Computed values

With DFT-r2SCAN, we obtain for LiScTi3O8 (space group R3m) a magnetic moment per atom of 0.00 μ_B/atom. With DFT-r2SCAN, we obtain for Th2Ni17 (space group R-3m) a maximum on-site magnetic moment of 0.59 μB, a spontaneous magnetization of 0.35 T, a magnitude of the spin polarization at the Fermi level of 67 % and a FM stabilisation energy against the most favourable competing order of 24 meV per magnetic atom. Calculations on Mn5Si3-type Zr5Si3 (space group P63/mcm) (compare: mixture) with DFT-PBEsol yield a volume calculated with the PBEsol functional of 18.77 Å3/atom and an E_form at the PBEsol level of -0.891 eV atom⁻¹. In the lab, Zr5Si3 (P63/mcm) shows a volume of 18.71 Å³/atom (diffraction) and a formation enthalpy of -613 kJ/mol. Calculations on WMn2FeP4 (space group Cc) with DFT-r2SCAN yield a maximum on-site magnetic moment of 2.89 μB, a spontaneous magnetization of 0.43 T and a magnitude of the spin polarization at the Fermi level of 72 %. With r2SCAN+rVV10, we obtain for BeAl2S4 (space group I-4) a magnetic moment per atom of 0.00 μ_B/atom. Calculations on La2Re4AlSi3C2 (space group P4mm) with DFT-r2SCAN yield a ρ_calc of 10.05 g/cm^3, a formation energy ΔEcp relative to the most competing phases of 106 meV atom⁻¹, an atomisation energy per atom of 6.30 eV atom⁻¹ and a Fermi-level density of states of 0.64 per eV per atom. Calculations on Cs4Au3F (space group I-4m2) with r2SCAN+rVV10 yield a ΔEf of -0.93 eV atom⁻¹. With DFT-HSE06, we obtain for La3Au3Sb4 (space group I-43d) a calculated band gap of 0.91 eV. When it is measured, the band gap is 0.15 eV (polycrystal, optical reflectivity). Calculations on TlCuMgSe2 (space group I-4m2) with DFT-PBEsol yield a ΔEf of -0.59 eV atom⁻¹. With r2SCAN+rVV10, we obtain for RuOCl3 (space group P4_2/mnm) a volume per atom of 20.2 Å3/atom. Calculations on Rb2MnBr5 (space group P4/mmm) with r2SCAN+rVV10 yield a ΔEf of -1.50 eV atom⁻¹. Calculations on CuMnSeI (space group I212121) with DFT-HSE06 yield a volume per atom of 27.4 Å3/atom. Calculations on TaCoSi (space group Cmcm) (ISPIN = 1) with DFT-r2SCAN yield a G-modulus of 157 GPa and an E of 393 GPa. Calculations on K3CaMgSbO6 (space group C2) with DFT-HSE06 yield a calculated band gap of 4.73 eV. Calculations on natisite-type Li2VSiO5 with r2SCAN+U yield a ΔEf of -2.72 eV atom⁻¹. Calculations on LiMn4O8 (space group P2/m) with r2SCAN+U yield a ρ_calc of 4.64 g/cm^3. Calculations on SrNdCrO4 (space group I4mm) with r2SCAN+U (remark: 4f moments left out) yield a maximum on-site magnetic moment of 2.32 μB, a spontaneous magnetization of 0.00 T and a FM stabilisation energy against the most favourable competing order of -82 meV per magnetic atom. Calculations on FeSbO4 (space group I4_1md) with DFT-r2SCAN yield a volume per atom of 11.0 Å3/atom. Calculations on Ba2Mg2Ti3O10 (space group P4/mmm) with DFT-PBE yield a magnetic moment per atom of 0.00 μ_B/atom. Calculations on Ca2CuO2F2 (space group I4/mmm) with DFT-r2SCAN yield a maximum on-site magnetic moment of 0.48 μB, a spontaneous magnetization of 0.00 T and a FM stabilisation energy against the most favourable competing order of -45 meV per magnetic atom. Calculations on La2Fe5Ni12 (space group R-3m) with DFT-r2SCAN yield a ΔEf of -0.15 eV atom⁻¹. Calculations on TiO2 (space group Pnma) with DFT-PBE yield a volume per atom of 17.0 Å3/atom. As measured, TiO2 (P42/mnm) has a volume of 10.38 Å³/atom (diffraction). With DFT-r2SCAN, we obtain for Mn4Rh5As (space group P4/m) a formation energy ΔEcp relative to the most competing phases of 21 meV atom⁻¹ and a Fermi-level density of states of 0.33 per eV per atom. With DFT-PBE, we obtain for Cs3AcCl6 (space group R-3c) a volume per atom of 45.3 Å3/atom. With r2SCAN+rVV10, we obtain for Pt3Tl2Sn (space group P6_3/mmc) a volume per atom of 21.1 Å3/atom. Calculations on CsAuBr3 (space group I4/mcm) with r2SCAN+rVV10 yield a ρ_calc of 5.74 g/cm^3, an atomisation energy per atom of 2.83 eV atom⁻¹ and a Fermi-level density of states of 0.071 per eV per atom. With GW (G₀W₀@r2SCAN), we obtain for KMgBi (space group P4/nmm) (start: r²SCAN) a calculated band gap of 1.42 eV. As measured, KMgBi (P4/nmm) has a band gap of 0.02 eV (single crystal, 5.2 K, scanning tunnelling spectroscopy). Calculations on Tl2Hg3Se4 (space group C2/c) (gap: HSE06, wavelength: 589, thickness: 500) with PBE with spin-orbit coupling, by independent particles and with the shift to HSE06's gap, at long wavelengths yield a n(0) (IPA, with SOC) of 3.25 and a zero-frequency IPA birefringence including spin–orbit interaction of 0.245. With DFT-r2SCAN, we obtain for InGaTe2 (space group C2/m) a ρ_calc of 5.27 g/cm^3, a formation energy ΔEcp relative to the most competing phases of 19 meV atom⁻¹ and an atomisation energy per atom of 2.89 eV atom⁻¹. Calculations on S2Cl2 (space group Fdd2) with r2SCAN+rVV10 yield a volume per atom of 28.7 Å3/atom. With r2SCAN+rVV10, we obtain for KBaPtAs (space group Pnma) a ΔEf of -0.85 eV atom⁻¹. With DFT-r2SCAN, we obtain for MoSiO5 (space group Cc) a ρ_calc of 3.78 g/cm^3, a formation energy ΔEcp relative to the most competing phases of 65 meV atom⁻¹ and an atomisation energy per atom of 5.91 eV atom⁻¹.